{"formula": "Li2BiSe2Br", "sg": "P-3m1", "xc": "PBEsol, at 300 K with vibrations", "vibrationally corrected PBEsol equilibrium volume at 300 K [Å³ per atom]": 23.34}
{"formula": "Ti3NbCN3", "sg": "R3m", "xc": "PBEsol, at 300 K with vibrations", "vibrationally corrected PBEsol equilibrium volume at 300 K [Å³ per atom]": 9.86}
{"formula": "AcNbO4", "sg": "I41/a", "xc": "PBEsol, at 300 K with vibrations", "vibrationally corrected PBEsol equilibrium volume at 300 K [Å³ per atom]": 15.05}
{"formula": "Pd3Ga7", "sg": "Im-3m", "xc": "PBEsol, at 300 K with vibrations", "vibrationally corrected PBEsol equilibrium volume at 300 K [Å³ per atom]": 16.87}
{"formula": "TbNi2Ge2", "sg": "I4/mmm", "xc": "PBEsol, at 300 K with vibrations", "vibrationally corrected PBEsol equilibrium volume at 300 K [Å³ per atom]": 15.83}
{"formula": "Ni3Si7P10", "sg": "Cm", "xc": "PBEsol, at 300 K with vibrations", "vibrationally corrected PBEsol equilibrium volume at 300 K [Å³ per atom]": 17.25}
{"formula": "Ba4Bi3", "sg": "I-43d", "xc": "PBEsol, at 300 K with vibrations", "vibrationally corrected PBEsol equilibrium volume at 300 K [Å³ per atom]": 41.91, "experimental value": "volume 41.94 Å³/atom (diffraction)"}
{"formula": "thorium hexaboride", "sg": "Pm-3m", "xc": "PBEsol, at 300 K with vibrations", "vibrationally corrected PBEsol equilibrium volume at 300 K [Å³ per atom]": 9.87, "experimental value": "volume 9.94 Å³/atom (diffraction)"}
{"formula": "Sr3TbHg3Tl", "sg": "R-3m", "xc": "PBEsol, at 300 K with vibrations", "vibrationally corrected PBEsol equilibrium volume at 300 K [Å³ per atom]": 29.44}
{"formula": "NdS", "sg": "Fm-3m", "xc": "PBEsol, at 300 K with vibrations", "vibrationally corrected PBEsol equilibrium volume at 300 K [Å³ per atom]": 23.17, "experimental value": "volume 23.03 Å³/atom (diffraction)"}
{"formula": "GaAlSb2", "sg": "P-4m2", "xc": "PBEsol, at 300 K with vibrations", "vibrationally corrected PBEsol equilibrium volume at 300 K [Å³ per atom]": 29.04}
{"formula": "YPtSb", "sg": "P63mc", "xc": "PBEsol, at 300 K with vibrations", "vibrationally corrected PBEsol equilibrium volume at 300 K [Å³ per atom]": 22.01, "experimental value": "YPtSb (F-43m): volume 23.05 Å³/atom (diffraction)"}